Q: What does HSE06 give for tetragonal BiOBr?
A: The computed energy gap is 3.08 eV.
In the lab, it shows a band gap of 2.92 eV (experimental value quoted from Springer Materials).

Q: What does PBEsol+DMFT at 1200 K with a fixed double counting give for Fe<sub>5</sub>CoB<sub>2</sub> (iron cobalt boride) (space group C2/m, #12) (double counting: fixed, kelvin: 1200)?
A: The magnetic-ion contribution to the states at the poorer edge of the DMFT gap (0 if there is no gap or a wide band sets it) is 0.0 %.

Task: estimate the PBE result for Ba2ZnP2 (space group Ibam).
Answer: ρ<sub>calc</sub> 4.63 g/cc, decomposition energy ΔE<sub>d</sub> (compound minus competing phases) -50 meV/atom and cohesive energy per atom 3.30 eV atom⁻¹

Q: What does r2SCAN+rVV10 give for Na<sub>2</sub>BiAs (sodium bismuth arsenide) (space group P2<sub>1</sub>/c, #14)?
A: The net magnetic moment μ is 0.00 μB per atom.

Task: estimate the r2SCAN result for CoNiGa2 (space group P4/mmm).
Answer: enthalpy of formation -0.28 eV atom⁻¹

Q: What does r2SCAN+rVV10 give for HgIBr (space group Cmc2<sub>1</sub>, #36)?
A: The ρ<sub>calc</sub> is 6.35 g/cc, the decomposition energy ΔE<sub>d</sub> (compound minus competing phases) is 7 meV/atom and the cohesive energy per atom is 1.66 eV atom⁻¹.

Q: What does r2SCAN give for intermetallic YIrGa (space group Pnma, #62) (NM calculation)?
A: The V/N is 19.0 Å³/atom.

Task: estimate the r2SCANh result for Cs<sub>4</sub>BiO<sub>3</sub>I (space group P3m1, #156).
Answer: enthalpy of formation -1.53 eV atom⁻¹

Task: estimate the r2SCAN result for intermetallic SrIrGa (space group Imma, #74).
Answer: ρ<sub>calc</sub> 9.79 g/cc, cohesive energy per atom 4.36 eV atom⁻¹ and Fermi-level density of states 0.50 per eV per atom

Task: estimate the r2SCAN+U result for K<sub>2</sub>Ti<sub>3</sub>F<sub>10</sub> (potassium titanium fluoride) (space group I4/mmm, #139).
Answer: net magnetic moment μ 0.00 μB per atom

Task: estimate the HSEsol result for BaMg4GeSb2 (space group R3m).
Answer: computed minimum vertical gap between the valence and conduction bands 0.93 eV, ρ<sub>calc</sub> 4.04 g/cc and decomposition energy ΔE<sub>d</sub> (compound minus competing phases) 104 meV/atom

Q: What does r2SCAN+rVV10 give for ordered Cs<sub>0.25</sub>Rb<sub>0.5</sub>Li<sub>0.25</sub>Cl (space group P4/mmm, #123)?
A: The enthalpy of formation is -2.20 eV atom⁻¹.

Q: What does PBE give for intermetallic La<sub>3</sub>Zn<sub>11</sub> (space group Immm, #71)?
A: The enthalpy of formation is -0.33 eV atom⁻¹.

Task: estimate the r2SCAN result for YFe<sub>4</sub>Ge<sub>2</sub> (yttrium iron germanide) (space group Pnnm, #58).
Answer: net magnetic moment μ 1.40 μB per atom

Task: estimate the r2SCAN result for CaLu<sub>2</sub>O<sub>4</sub> (calcium lutetium oxide) (space group R-3m, #166).
Answer: net magnetic moment μ 0.00 μB per atom

Task: estimate the r2SCAN+rVV10 result for PaUO<sub>4</sub>Cl<sub>2</sub> (space group P2<sub>1</sub>/m, #11).
Answer: V/N 19.3 Å³/atom

Task: estimate the LDA result for Ti<sub>3</sub>Pt<sub>3</sub>ZnSb<sub>2</sub> (titanium platinum zinc antimonide) (space group P3m1, #156) (compare: mixture).
Answer: V<sub>LDA</sub> 18.42 Å³/atom and energy of formation ΔE<sub>f</sub> (DFT-LDA) -0.710 eV atom⁻¹

Q: What does r2SCAN+U give for AgMoF<sub>8</sub> (silver molybdenum fluoride) (space group P6<sub>3</sub>, #173)?
A: The net magnetic moment μ is 0.00 μB per atom.

Q: What does r2SCAN+U give for monoclinic FePO<sub>4</sub>?
A: The ρ<sub>calc</sub> is 3.01 g/cc and the decomposition energy ΔE<sub>d</sub> (compound minus competing phases) is 11 meV/atom.
As measured, it has a density of 3.049 g/cm³ (γ, crystal structure).

Task: estimate the r2SCAN+rVV10 result for Cr<sub>3</sub>TeBr<sub>6</sub>F (space group P3m1, #156).
Answer: net magnetic moment μ 0.82 μB per atom

Q: What does PBE give for intermetallic Zr<sub>3</sub>V<sub>2</sub>Ir<sub>15</sub> (space group P4/mmm, #123)?
A: The net magnetic moment μ is 0.00 μB per atom.

Task: estimate the PBE result for intermetallic CePt<sub>2</sub>Sn<sub>2</sub> (space group P4/nmm, #129).
Answer: maximum local moment m<sub>max</sub> 0.93 μ_B, saturation magnetisation μ_0M_s 0.00 T, magnitude of the spin polarisation of the Fermi-level density of states 0.0 % and energy gain of the FM state over the most stable alternative spin configuration -9 meV per magnetic atom

Q: What does r2SCAN give for Mn<sub>2</sub>BC (space group Cmcm, #63)?
A: The enthalpy of formation is -0.17 eV atom⁻¹.

Q: What does DD-r2SCANH with spin-orbit coupling give for Lu<sub>2</sub>B<sub>4</sub>O<sub>8</sub>(C<sub>2</sub>O<sub>4</sub>) (space group C2, #5)?
A: The computed energy gap is 7.44 eV.

Q: What does r2SCAN give for CsReBr<sub>4</sub> (cesium rhenium bromide) (space group P4/mmm, #123)?
A: The enthalpy of formation is -0.99 eV atom⁻¹.
When Cs2Re2Br8 (phase not stated) is measured, the formation enthalpy is -1171 kJ/mol (from heat of oxidation in aqueous bromate, solution calorimetry).

Q: What does r2SCAN give for ScOsSi (scandium osmium silicide) (space group P-62m, #189)?
A: The ρ<sub>calc</sub> is 9.52 g/cc, the cohesive energy per atom is 6.49 eV atom⁻¹ and the Fermi-level density of states is 0.22 per eV per atom.

Task: estimate the r2SCAN+rVV10 result for FeCrReO<sub>6</sub> (iron chromium rhenium oxide) (space group P-42<sub>1</sub>m, #113).
Answer: maximum local moment m<sub>max</sub> 3.71 μ_B, saturation magnetisation μ_0M_s 0.00 T and energy gain of the FM state over the most stable alternative spin configuration -133 meV per magnetic atom

Q: What does r2SCAN give for LiTlZnSe<sub>2</sub> (lithium thallium zinc selenide) (space group P3m1, #156) (remark: the crystal is unstable)?
A: The energy required to release solid Se is 1.07 eV atom⁻¹.

Q: What does r2SCAN give for Be<sub>3</sub>OF<sub>4</sub> (space group Ima2, #46)?
A: The ρ<sub>calc</sub> is 2.66 g/cc, the decomposition energy ΔE<sub>d</sub> (compound minus competing phases) is 38 meV/atom and the cohesive energy per atom is 5.53 eV atom⁻¹.

Q: What does r2SCANh give for TlBiHf2O6 (space group R3)?
A: The enthalpy of formation is -2.64 eV atom⁻¹.

Q: What does r2SCAN+rVV10 give for Bi<sub>4</sub>O<sub>4</sub>TeCl (space group Cmmm, #65)?
A: The computed energy gap is 0.00 eV.

Q: What does PBE give for KNaCdTe<sub>2</sub> (potassium sodium cadmium telluride) (space group C2/m, #12)?
A: The computed energy gap is 1.63 eV.